First-principles data

## Cr2CCl2 (R-3m)
the learned potential PET-OMATPES, at its own relaxed structure and not DFT's results
volume after relaxation with a machine learning potential: 15.74 Å³ per atom
E_f (MLIP energies, MLIP-relaxed geometries): -0.791 eV per atom
MLIP energy above competing phases (MLIP-relaxed structures): 136 meV per atom

## SrSiH8 (P-31c)
DFT-PBE results
V/N: 9.8 Å³ per atom

## Li2ZnSi (P63/mmc)
DFT (r2SCAN) results
computed band gap: 0.00 eV

## CuRhNb2O8 (Imm2)
r2SCAN+rVV10 results
V/N: 10.9 Å³ per atom

## Gd6SiS7 (R3)
DFT (r2SCAN) results
enthalpy of formation: -2.09 eV per atom

## PbSnSeS (P21/m)
r2SCAN+rVV10 results
enthalpy of formation: -0.56 eV per atom

## LiGe2 (F-43m)
DFT (r2SCAN) results
net magnetic moment μ: 0.00 μB/atom

## DyAl(BO3)2 (C2)
r2SCAN+rVV10 results
elastic shear modulus: 49 GPa
Young modulus: 127 GPa

## Mg2Fe2O5 (Cmcm)
r2SCAN+U results
V/N: 9.8 Å³ per atom

## (CNCl)4(CCl4) (P-4)
r2SCAN+rVV10 results
density: 1.77 g cm⁻³
formation energy with respect to competing phases: 342 meV per atom
cohesive energy: 3.87 eV per atom

## matlockite-type barium bromide fluoride
DFT (r2SCAN) results
V/N: 25.5 Å³ per atom
experiment: volume 25.20 Å³/atom (diffraction)

## Cs2PdI2Cl4 (I4/mmm)
hybrid DFT (HSE06) results
computed band gap: 2.09 eV

## CuMnF4 (P-1)
r2SCAN+rVV10 results
density: 4.49 g cm⁻³
formation energy with respect to competing phases: 2 meV per atom
cohesive energy: 4.24 eV per atom

## nickel(III) oxide hydroxide (P21/c)
r2SCAN+U results
net magnetic moment μ: 0.25 μB/atom

## LaB2 (P6/mmm)
DFT (r2SCAN) results
density: 6.42 g cm⁻³
formation energy with respect to competing phases: 258 meV per atom
cohesive energy: 5.70 eV per atom
electronic density of states at the Fermi level N(E_F): 0.59 per eV per atom

## RbCr2F6 (P212121)
r2SCAN+U results
computed band gap: 2.09 eV

## Cs2NaMnF6 (C2/m)
r2SCAN+U results
remark: the magnetic order is undecided
maximum local magnetic moment: 3.31 μB
magnetization: 0.27 T
energy of the lowest non-ferromagnetic order relative to the ferromagnetic state: 0.0 meV per magnetic atom

## Li2Mg3C9Cl8 (P-3m1)
r2SCAN+rVV10 results
density: 2.19 g cm⁻³
formation energy with respect to competing phases: 26 meV per atom
cohesive energy: 5.30 eV per atom
electronic density of states at the Fermi level N(E_F): 0.00 per eV per atom

## CaO6 (I41/amd)
DFT (r2SCAN) results
enthalpy of formation: -0.74 eV per atom

## Sr2CrRuO6 (P4/mmm)
DFT (r2SCAN) results
formation energy with respect to competing phases: 26 meV per atom
cohesive energy: 5.44 eV per atom

## GdMn4Al8 (I4/mmm)
DFT (r2SCAN) results
enthalpy of formation: -0.36 eV per atom

## Ca2MgMn2As2O2 (I-4m2)
DFT (r2SCAN) results
enthalpy of formation: -1.65 eV per atom

## LiAuS (Cmme), gap: HSE06, wavelength: 589, thickness: 500
r2SCAN+rVV10 with independent particles and HSE06's gap results
ε_∞ (IPA): 6.28

## LiGdSn2 (Cmcm)
DFT-PBE results
computed band gap: 0.00 eV

## CsRbMoO4 (P63mc)
DFT-PBE results
V/N: 25.8 Å³ per atom

## RbMnF4 (I4/mcm)
DFT-PBE results
net magnetic moment μ: 0.00 μB/atom

## LaPtB (P213)
DFT (r2SCAN) results
enthalpy of formation: -0.82 eV per atom

## sulvanite copper niobium sulfide
r2SCAN+rVV10 results
computed band gap: 1.80 eV

## CF-type calcium monoaluminate
DFT (r2SCAN) results
net magnetic moment μ: 0.00 μB/atom

## CsTaTe3 (P63/mmc)
r2SCAN+rVV10 results
enthalpy of formation: -0.74 eV per atom

## YMnCo4 (Cmmm)
DFT (r2SCAN) results
density: 7.25 g cm⁻³
cohesive energy: 4.49 eV per atom
electronic density of states at the Fermi level N(E_F): 0.767 per eV per atom

## LiCoGa2 (Fm-3m)
DFT (r2SCAN) results
density: 6.96 g cm⁻³
cohesive energy: 3.22 eV per atom
electronic density of states at the Fermi level N(E_F): 0.492 per eV per atom